Calculated properties

When SrPbZn2Cl8 [I-4] is calculated with r2SCAN, the theoretical density is 3.863 g cm⁻³, the average nearest-neighbour interatomic distance is 2.400 angstrom, the length of lattice vector a is 6.499 angstrom, the lattice constant c is 14.44 angstrom and the average distance from the Pb site to its 8 nearest neighbors is 3.024 angstrom.

Experimentally, unstrained Nb3Si (Ti3P type, P42/n) has a density of 7.53 g/cm³. When A15 Nb₃Si [Pm-3n, No. 223] (+0.8% uniaxial strain along [001]) is calculated with r2SCAN, the theoretical density is 7.682 g cm⁻³, the average nearest-neighbour interatomic distance is 2.611 angstrom, the shortest Si–neighbor distance in the first coordination shell is 2.847 angstrom, the longest Si bond length in the first coordination shell is 2.859 angstrom and the average strain perpendicular to the loading direction is -0.261 %.

When Ag15P4S16Cl3 [I-43d] (-3% biaxial strain in the (110) plane) is calculated with HSE06, the theoretical density is 4.751 g cm⁻³, the average nearest-neighbour interatomic distance is 2.281 angstrom, the shortest Cl–neighbor distance in the first coordination shell is 2.608 angstrom, the longest Cl bond length in the first coordination shell is 2.676 angstrom and the strain perpendicular to the (110) plane is 3.564 %.

Experimentally, Ti (P63/mmc) has a density of 4.5 g/cm³ (298 K). We ran PBEsol on Ti [Pm-3n] and found that its theoretical density is 4.763 g cm⁻³, its average nearest-neighbour interatomic distance is 2.631 angstrom, its length of lattice vector a is 5.111 angstrom and its mean radius of the first coordination shell around the titanium site is 2.945 angstrom.

We ran r2SCAN+D3(BJ) on Cd2SnGeS6 [R3] and found that its theoretical density is 4.819 g cm⁻³, its average nearest-neighbour interatomic distance is 2.453 angstrom, its length of lattice vector a is 6.423 angstrom, its lattice constant c is 17.61 angstrom and its average distance from the Cd site to its 3 nearest neighbors is 2.545 angstrom.

We ran r2SCAN on rhombohedral NaHg [R-3m, No. 166] and found that its theoretical density is 7.042 g cm⁻³, its average nearest-neighbour interatomic distance is 3.177 angstrom, its length of lattice vector a is 3.536 angstrom, its lattice constant c is 14.61 angstrom and its minimum nearest-neighbour distance for Hg is 3.177 angstrom.

When monoclinic RbKAgP [P2₁/m, No. 11] is calculated with HSE06, the theoretical density is 3.610 g cm⁻³, the average nearest-neighbour interatomic distance is 2.932 angstrom, the length of lattice vector a is 6.321 angstrom, the unit cell dimension b is 6.086 angstrom, the lattice constant c is 6.514 angstrom and the lattice parameter β (conventional cell) is 104.8 degrees.

When tetragonal Ta₈Ru₃Zn [P4/mmm, No. 123] is calculated with PBEsol, the theoretical density is 15.49 g cm⁻³, the average nearest-neighbour interatomic distance is 2.737 angstrom, the length of lattice vector a is 3.201 angstrom, the lattice constant c is 18.99 angstrom and the mean radius of the first coordination shell around the tantalum site is 2.945 angstrom.

We ran r2SCAN on triclinic ZrVMo₂N₄ [P-1, No. 2] and found that its theoretical density is 7.912 g cm⁻³, its average nearest-neighbour interatomic distance is 2.124 angstrom, its length of lattice vector a is 5.764 angstrom, its unit cell dimension b is 5.776 angstrom and its lattice constant c is 6.306 angstrom.

We ran PBEsol on rhombohedral IrCo₄Pt₂ [R3m, No. 160] and found that its theoretical density is 15.44 g cm⁻³, its average nearest-neighbour interatomic distance is 2.492 angstrom, its length of lattice vector a is 2.635 angstrom, its lattice constant c is 43.89 angstrom and its average distance from the Pt site to its 12 nearest neighbors is 2.660 angstrom.

We ran r2SCAN on Ti3VC2P2 [P-6m2] (P-6m2 order with 20% unlike pairs) and found that its theoretical density is 4.791 g cm⁻³, its average nearest-neighbour interatomic distance is 2.222 angstrom, its length of lattice vector a is 3.153 angstrom and its lattice constant c is 22.58 angstrom.

When V7Li [I4/mmm] is calculated with r2SCAN, the theoretical density is 5.680 g cm⁻³, the average nearest-neighbour interatomic distance is 2.538 angstrom, the length of lattice vector a is 4.219 angstrom, the lattice constant c is 11.94 angstrom and the average distance from the Li site to its 8 nearest neighbors is 2.602 angstrom.

We ran r2SCAN on tetragonal Ga₂GeTe₄ [I-4m2, No. 119] and found that its theoretical density is 6.245 g cm⁻³, its average nearest-neighbour interatomic distance is 2.789 angstrom, its length of lattice vector a is 5.821 angstrom, its lattice constant c is 11.34 angstrom and its average distance from the Ga site to its 6 nearest neighbors is 2.866 angstrom.

We ran PBEsol on rhombohedral Na₂ScInCl₆ [R3, No. 146] (R3 order with 38% unlike pairs) and found that its theoretical density is 2.630 g cm⁻³, its average nearest-neighbour interatomic distance is 2.597 angstrom, its length of lattice vector a is 7.086 angstrom and its lattice constant c is 36.46 angstrom.

As measured, RbCuC2 (P4/mmm) has a = 4.465 Å (X-ray powder diffraction). We ran HSE06 on β-RbCuC₂ and found that its theoretical density is 2.772 g cm⁻³, its average nearest-neighbour interatomic distance is 1.909 angstrom, its length of lattice vector a is 4.571 angstrom, its lattice constant c is 4.961 angstrom and its average distance from the Cu site to its 2 nearest neighbors is 1.859 angstrom.

We ran HSE06 on orthorhombic Ag₃InAl₂Se₆ [I2₁2₁2₁, No. 24] and found that its theoretical density is 5.166 g cm⁻³, its average nearest-neighbour interatomic distance is 2.500 angstrom, its length of lattice vector a is 6.044 angstrom, its unit cell dimension b is 6.060 angstrom and its lattice constant c is 33.92 angstrom.

We ran r2SCAN on orthorhombic Zr₃Nb₂Pt [Cmmm, No. 65] and found that its theoretical density is 9.270 g cm⁻³, its average nearest-neighbour interatomic distance is 2.904 angstrom, its length of lattice vector a is 4.736 angstrom, its unit cell dimension b is 14.24 angstrom, its lattice constant c is 3.477 angstrom and its mean radius of the first coordination shell around the zirconium site is 3.098 angstrom.

When cubic VCu₇ [Fm-3m, No. 225] is calculated with r2SCAN, the theoretical density is 8.565 g cm⁻³, the average nearest-neighbour interatomic distance is 2.571 angstrom, the length of lattice vector a is 7.271 angstrom and the average distance from the V site to its 12 nearest neighbors is 2.571 angstrom.

We ran r2SCAN on Ag3Pd3Sn2 [R3m] and found that its theoretical density is 10.60 g cm⁻³, its average nearest-neighbour interatomic distance is 2.780 angstrom, its length of lattice vector a is 4.598 angstrom, its lattice constant c is 22.60 angstrom and its mean radius of the first coordination shell around the palladium site is 2.958 angstrom.

When Ag3BiO4 [P1] is calculated with PBEsol, the theoretical density is 8.618 g cm⁻³, the average nearest-neighbour interatomic distance is 2.143 angstrom, the length of lattice vector a is 6.127 angstrom, the unit cell dimension b is 6.314 angstrom and the lattice constant c is 6.567 angstrom.

When trigonal LaErAg₂Si₂ [P-3m1, No. 164] is calculated with PBEsol, the theoretical density is 7.523 g cm⁻³, the average nearest-neighbour interatomic distance is 2.737 angstrom, the length of lattice vector a is 4.389 angstrom, the lattice constant c is 7.648 angstrom and the average distance from the Ag site to its 3 nearest neighbors is 2.538 angstrom.

We ran PBEsol on tetragonal Pd₇Cu [I4/mmm, No. 139] and found that its theoretical density is 11.83 g cm⁻³, its average nearest-neighbour interatomic distance is 2.690 angstrom, its length of lattice vector a is 3.839 angstrom, its lattice constant c is 15.40 angstrom and its average distance from the Pd site to its 12 nearest neighbors is 2.721 angstrom.

We ran r2SCAN+D3(BJ) on trigonal VPtS₃Se [P3m1, No. 156] (spins alternating (10-10) planes) and found that its theoretical density is 6.087 g cm⁻³ and its average nearest-neighbour interatomic distance is 2.391 angstrom.

We ran PBEsol on trigonal CoAu₂SnIn [P3m1, No. 156] (spins alternating (0001) planes) and found that its theoretical density is 12.19 g cm⁻³ and its average nearest-neighbour interatomic distance is 2.658 angstrom.